First-principles data

crystal; space group; system; method; result; experiment
GaLiMg3O5; Cm; -; an optimally tuned hybrid (PBE-based, with a spin-orbit correction); excess of the minimum direct energy gap over E_g as predicted by the optimally tuned hybrid 0.02 eV; -
GeMoNb2; P42/mmc; pair: Mo Nb; PET-MAD, in a cluster expansion on structures that the potential relaxed and DFT didn't; "proportion of antisites at 1000 K predicted by a cluster expansion of machine learning interatomic potential energies 66.7 %; ordering energy from an MLIP-based cluster expansion -3 meV atom⁻¹"; -
B2NbRh2; Imm2; -; r2SCAN, from the Fermi surface; average plasma frequency 3.44 eV; -
KBaCoF6; F-43m; -; r2SCAN+U; "crystallographic density D_x 4.50 g/cm³; decomposition energy (negative if stable) -10 meV atom⁻¹"; -
CsO6TaW; Ima2; no spin; r²SCAN; "crystallographic density D_x 7.00 g/cm³; atomization energy per atom 6.47 eV per atom"; -
CdP2Sn chalcopyrite; -; -; HSE; calculated smallest direct band-gap energy E_g,dir 1.15 eV; band gap 1.17 eV (chalcopyrite)
Nd2P4Zn3; P63/mmc; -; r2SCANh; crystallographic density D_x 5.27 g/cm³; -
TlCNO; Ima2; -; HSE; calculated VBM–CBM gap 2.79 eV; -
PdRhSi; P-62m; -; r²SCAN; enthalpy of formation -0.70 eV per atom; -
Br2Cd3I4; Pmmn; -; r2SCAN+rVV10; "crystallographic density D_x 5.48 g/cm³; decomposition energy (negative if stable) 23 meV atom⁻¹; atomization energy per atom 2.22 eV per atom"; -
Ge3Na2O7; Cmc21; -; r2SCAN+rVV10; cell volume per atom 14.9 Å³/atom; -
PtTe2; P-3m1; -; r²SCAN; "intrinsic (phonon-limited) resistivity along the easy transport direction at 300 K 32.96 micro-ohm cm; resistivity anisotropy ρ_max/ρ_min 1.02; r2SCAN electron-phonon resistivity at 77 K in the Ziman approximation 6.42 micro-ohm cm; temperature coefficient of the phonon-limited resistivity at 300 K in r2SCAN 0.35 % per K; r2SCAN Drude scattering time τ at 300 K 11.6 fs; plasma energy ħω_p (r2SCAN) 3.55 eV"; plasma energy 3.43 eV (in the basal plane, at 10 K, from infrared reflectivity, on a single crystal)
AgI3; C2; -; an optimally tuned hybrid (PBE-based, with a spin-orbit correction); excess of the minimum direct energy gap over E_g as predicted by the optimally tuned hybrid 0.16 eV; -
P2Pt; C2/c; -; r²SCAN; net magnetic moment μ 0.00 μB per atom; -
P2S6Ti; Fdd2; -; HSE; calculated smallest direct band-gap energy E_g,dir 2.36 eV; -
BeCN2; Pc; -; r²SCAN; "crystallographic density D_x 2.20 g/cm³; decomposition energy (negative if stable) 5 meV atom⁻¹; atomization energy per atom 5.84 eV per atom"; -